| crystal | symmetry | system | functional | remark | result | expt. |
|---|---|---|---|---|---|---|
| PdF2 | Cmmm | - | r²SCAN | - | theoretical density 4.98 g cm⁻³; E_coh per atom 3.27 eV atom⁻¹ | PdF2 (phase not stated): cohesive energy = 3.46 eV per atom (heats of formation); PdF2 (tetragonal, P42/mnm): density = 5.76 g/cm³ (298 K) |
| SmAsTe | Pnma, orthorhombic | - | PBEsol with Hubbard-I f levels | - | calculated Eg in the Hubbard-I limit (zero or 4f-level-limited) 0.0 eV | - |
| CsP₂N₃F₂ | P31m, trigonal | - | r²SCAN | - | net spin moment 0.00 μ_B/atom | - |
| LuMnFe | P-3m1 | - | r²SCAN | - | theoretical density 9.45 g cm⁻³; formation energy with respect to competing phases 55 meV/atom; E_coh per atom 4.11 eV atom⁻¹; electronic density of states at the Fermi level N(EF) 0.77 per eV per atom | - |
| NaMnAs | P4/nmm, tetragonal | - | r²SCAN+rVV10 | - | E_f -0.67 eV atom⁻¹ | - |
| NaLi₅(CO₃)₃ | C2, monoclinic | - | HSE06 | - | calculated Eg 6.36 eV | - |
| ThCr2Si2-type SrRh₂As₂ | - | - | r²SCAN | - | mean atomic volume 19.9 Å^3/atom | - |
| CaIr₂In₉ | P6/mmm, hexagonal | - | r²SCAN | - | mean atomic volume 24.1 Å^3/atom | - |
| KBa₂Te₃ | C2/m, monoclinic | - | r²SCAN+rVV10 | - | E_f -1.71 eV atom⁻¹ | - |
| Lu2Ti2O5Se2 | P3m1 | - | HSE06 | - | calculated Eg 0.00 eV | - |
| disilver telluride | Pm3̄m, cubic | - | GGA-PBE | - | mean atomic volume 97.8 Å^3/atom | Ag2Te (P21/c): volume = 22.61 Å³/atom (diffraction) |
| NbVCN | P3̄m1, trigonal | - | r²SCAN | - | mean atomic volume 9.9 Å^3/atom | - |
| CsYbCl₃ | Pm3̄m, cubic | - | r²SCAN+rVV10 | - | compression modulus 31 GPa | - |
| UIrO6 | R-3 | - | r²SCAN | - | modulus of rigidity 36 GPa; Young's modulus 78 GPa | - |
| MgMn₃CoNi₃ | R3̄m, rhombohedral | double counting: fixed, kelvin: 600 | PBEsol+DMFT at 600 K with a fixed double counting, paramagnetic | - | PM-state E_gap (DMFT) 0.0 eV; largest screened local moment along one axis from paramagnetic DMFT 3.5 Bohr magnetons; largest instantaneous local magnetic moment along one axis from DMFT 3.69 Bohr magnetons | - |
| Cs₃La₂Cl₉ | P3̄m1, trigonal | - | r²SCAN+rVV10 | - | mean atomic volume 34.7 Å^3/atom | - |
| RbCdIn₂P₃ | P6₃/mmc, hexagonal | - | r²SCAN | - | net spin moment 0.00 μ_B/atom | - |
| CsK₂BP₂ | I4/mmm, tetragonal | - | r²SCAN+rVV10 | - | net spin moment 0.00 μ_B/atom | - |
| Nd₂ZnO₄ | I4̄m2, tetragonal | - | r²SCAN | - | mean atomic volume 14.0 Å^3/atom | - |
| LiNiInF₆ | P321, trigonal | - | r²SCAN+U | - | E_f -2.74 eV atom⁻¹ | - |
| NaLa₃ZnO₆ | R3̄c, rhombohedral | - | r²SCANh | - | calculated direct band gap 4.30 eV; theoretical density 6.68 g cm⁻³ | - |
| CuCd₂InS₄ | I4̄2m, tetragonal | - | r²SCAN+rVV10 | - | net spin moment 0.00 μ_B/atom | - |
| EuNi₂Sb₂ | I4/mmm, tetragonal | - | r²SCAN | - | theoretical density 8.30 g cm⁻³; formation energy with respect to competing phases 24 meV/atom; E_coh per atom 3.91 eV atom⁻¹; electronic density of states at the Fermi level N(EF) 0.56 per eV per atom | - |
| RbNa2ScF6 | P63 | - | r²SCAN | - | E_f -3.50 eV atom⁻¹ | - |
| YRuSi | C2/m, monoclinic | - | the learned potential PET-MAD, at its own relaxed structure and not DFT's | - | volume per atom (ML potential) 18.47 Å^3/atom; formation energy predicted by a machine-learning potential -0.781 eV atom⁻¹; ΔE above competing phases (ML potential) 108 meV/atom | - |
| Ca₁₂Ni₂Sn₃ | I4/mmm, tetragonal | - | r²SCAN | - | mean atomic volume 30.3 Å^3/atom | - |
| Pd₃Pb₂Te₂ | Pmmn, orthorhombic | - | GGA-PBE | - | net spin moment 0.00 μ_B/atom | - |
| ScWO₄ | Pmc2₁, orthorhombic | - | r²SCAN+U | the magnetic order is undecided | net spin moment 0.17 μ_B/atom | - |
| YMnSi | P4/nmm | - | r²SCAN+rVV10 | - | theoretical density 4.98 g cm⁻³; E_coh per atom 4.89 eV atom⁻¹; electronic density of states at the Fermi level N(EF) 0.39 per eV per atom | - |
| BaSr3FeO5 | Cmcm | - | r²SCAN+U | - | net spin moment 0.00 μ_B/atom | - |
| MgGeO₂ | C2/c, monoclinic | - | r²SCAN+U | - | mean atomic volume 13.0 Å^3/atom | - |
| Li₂CoGeO₄ | Pc, monoclinic | - | GGA-PBE | - | mean atomic volume 11.2 Å^3/atom | - |